DFT results

MACE-MPA-0 (machine-learned potential) predicts that ScLuLa<sub>2</sub>O<sub>6</sub> (space group P-6m2, hexagonal) has an average volume per atom of 19.4 Å^3/atom.

r²SCAN predicts that K2YRuO6 (space group Fm-3m) has an average volume per atom of 13.9 Å^3/atom.

optPBE-vdW predicts that Pt<sub>3</sub>S<sub>2</sub>Se<sub>2</sub>Te<sub>2</sub> (space group Cm, monoclinic) (remark: doubtful: it relaxed to a cell whose proportions differ from the given one's by over 8%) has an average volume per atom of 22.9 Å^3/atom.

r²SCAN gives IrMo<sub>3</sub> (space group Pm-3n, cubic) (-1% uniaxial strain along [111]) an average volume per atom of 15.3 Å^3/atom.

r²SCAN gives TaNaK<sub>2</sub>O<sub>8</sub> (space group I-42m, tetragonal) an average volume per atom of 13.9 Å^3/atom.

PBEsol gives TiSiTaC<sub>3</sub> (space group Imm2, orthorhombic) an average volume per atom of 9.8 Å^3/atom.

r2SCAN+SOC gives TiWN (space group C2/m, monoclinic) an average volume per atom of 12.1 Å^3/atom.

rVV10 predicts that Ti<sub>3</sub>S<sub>5</sub>Te (space group P31m, trigonal) has an average volume per atom of 21.4 Å^3/atom.

Measurements on MnO4W (P2/c) find a volume of 11.53 Å³/atom (diffraction). PET-OMat-S (machine-learned potential) predicts that MnO4W (space group Cmmm, #65) (remark: doubtful: it relaxed to a cell whose proportions differ from the given one's by over 8%) has an average volume per atom of 11.4 Å^3/atom.

PBEsol predicts that RhTaGe (space group F-43m, cubic) has an average volume per atom of 17.2 Å^3/atom.

r2SCAN+D3(BJ) predicts that In3P2 (space group R-3m) has an average volume per atom of 22.0 Å^3/atom.

r2SCAN+SOC gives Sn<sub>2</sub>CaSrS<sub>4</sub> (space group P2/m, monoclinic) an average volume per atom of 25.4 Å^3/atom.